First-principles data

LDA+U predicts that cubic TaCdSbO₆ (space group F4̄3m) has a volume of 13.1 Å³/atom.
Experimentally, MnB4 (C2/m) has a volume of 7.33 Å³/atom (diffraction). DFT (PBE) predicts that MnB4 (space group Pnnm) (spins alternating (110) planes) has a volume of 7.3 Å³/atom.
Experiment gives GeZrO4 (I41/a) a volume of 10.41 Å³/atom (diffraction). WC gives orthorhombic GeZrO₄ (space group Cmmm) a volume of 11.2 Å³/atom.
Experimentally, unstrained Ag2S (P21/c) has a volume of 18.95 Å³/atom (diffraction). DFT (r2SCAN) gives orthorhombic Ag₂S (space group Cmcm) ((001) plane strained biaxially by -1%) a volume of 20.3 Å³/atom.
SevenNet-0 (machine-learned potential) gives monoclinic Al₃In₃As₂Sb₄ (space group Cm) (uniaxial strain ∥ [001]: +2.25%) a volume of 30.8 Å³/atom.
In the lab, CoSi2 (Fm-3m) at ambient pressure shows a volume of 12.87 Å³/atom (diffraction). DFT (PBEsol) predicts that CaF2-type CoSi₂ (external pressure of 6 GPa) has a volume of 12.1 Å³/atom.
DFT (PBEsol) gives monoclinic Nb₃TaAs₂P₂ (space group Cm) ((001) plane strained biaxially by +1%) a volume of 16.5 Å³/atom.
PET-OMAD-S (machine-learned potential) predicts that MgZnHf2O6 (space group R3) (-0.8% biaxial strain in the (0001) plane) has a volume of 11.3 Å³/atom.